First-principles data

We ran PBEsol on cubic ordered Ba₀.₅Sr₀.₅NbO₃ (No. 225) (pressurized to 2.5 GPa) and found that its mean atomic volume is 13.1 Å³ per atom.

We ran rev-vdW-DF2 on B2 CoFe (biaxially strained by -1.2% in the (110) plane) and found that its mean atomic volume is 11.0 Å³ per atom. In the lab, unstrained CoFe (Pm-3m) shows a volume of 11.66 Å³/atom (diffraction).

We ran optPBE-vdW on Se2Te (C2) (remark: doubtful: it relaxed to a cell whose proportions differ from the given one's by over 8%) and found that its mean atomic volume is 30.0 Å³ per atom.

When hexagonal Ta₄Co₃ (No. 191) is calculated with TPSS, the mean atomic volume is 14.4 Å³ per atom.

When tetragonal ZnTiN₂ (No. 122) is calculated with LDA, the mean atomic volume is 11.5 Å³ per atom.

We ran PET-OMAD-S (machine-learned potential) on orthorhombic Nb₃V₂Zn (No. 65) and found that its mean atomic volume is 15.4 Å³ per atom.

We ran PET-OMAD-S (machine-learned potential) on rhombohedral Ti₂W₃ (No. 166) and found that its mean atomic volume is 15.6 Å³ per atom.

We ran PBEsol on Al2NP (R3m) (at 5 GPa) and found that its mean atomic volume is 14.3 Å³ per atom.

We ran rSCAN on Li5PS (P4/mmm) and found that its mean atomic volume is 14.2 Å³ per atom.

We ran SCAN+rVV10 on hexagonal Hf₂ZnN (No. 194) (pressurized to 4.5 GPa) and found that its mean atomic volume is 14.7 Å³ per atom.

When Sb2SSe2 (C2/m) is calculated with r2SCAN+D3(BJ), the mean atomic volume is 26.1 Å³ per atom.

When cubic ZnPdP (No. 216) is calculated with vdW-DF-cx, the mean atomic volume is 15.7 Å³ per atom.

We ran PBEsol on orthorhombic SrCaPdGa (No. 38) and found that its mean atomic volume is 26.7 Å³ per atom.

We ran r²SCAN on monoclinic ordered AgBSe₀.₅Te₁.₅ (No. 5) (biaxially strained by -1.5% in the (001) plane) and found that its mean atomic volume is 22.5 Å³ per atom.

When orthorhombic ordered PbSnS₀.₅Se₁.₅ (No. 25) is calculated with WC, the mean atomic volume is 27.3 Å³ per atom.

When orthorhombic LuAu₄In (No. 65) is calculated with HSE03, the mean atomic volume is 19.4 Å³ per atom.